- Ge2CO2 (space group I-4m2), -1% biaxial strain in the (001) plane: LDA volume per atom 11.3 Å³ per atom
- CsCl-type YIr: LAK volume per atom 20.7 Å³ per atom; vs lab value: volume = 19.65 Å³/atom (diffraction)
- hexagonal rhenium diboride (space group P6_3/mmc, No. 194), at 1.5 GPa: PBEsol volume per atom 8.9 Å³ per atom; vs lab value: ReB2 (P63/mmc) at ambient pressure: volume = 9.08 Å³/atom (diffraction)
- MoPdGe2 (molybdenum palladium germanide) (space group P2_1, No. 4): PBEsol volume per atom 15.1 Å³ per atom
- lanthanum gallate (LaGaO3) (space group Imma, No. 74), -2.4% biaxial strain in the (010) plane: PBEsol volume per atom 11.4 Å³ per atom; vs lab value: unstrained LaGaO3 (Pnma): volume = 11.78 Å³/atom (diffraction)
- NbPtSe4 (space group P2/m): PBE+D3(BJ) volume per atom 21.3 Å³ per atom
- Ga4Sn3Si (gallium tin silicide) (space group I-42m, No. 121): PBEsol volume per atom 21.1 Å³ per atom
- HfSnN2F2 (space group P-4m2): SevenNet-l3i5 (machine-learned potential) volume per atom 12.0 Å³ per atom
- Fe6As2P (space group Imm2, No. 44): PBE volume per atom 11.9 Å³ per atom
- SrTi2SnO6 (strontium titanium tin oxide) (space group P4/mmm, No. 123): PBEsol volume per atom 11.8 Å³ per atom
- R8 Si (space group R-3), -1% uniaxial strain along [0001]: Stillinger-Weber (force field) volume per atom 18.0 Å³ per atom; vs lab value: unstrained Si (Fd-3m): volume = 20.02 Å³/atom (298 K, diffraction)
- thortveitite-type indium germanate, at 5 GPa: PET-MAD-S 1.6 (machine-learned potential) volume per atom 12.5 Å³ per atom; vs lab value: In2Ge2O7 (C2/m) at ambient pressure: volume = 12.73 Å³/atom (300 K, diffraction)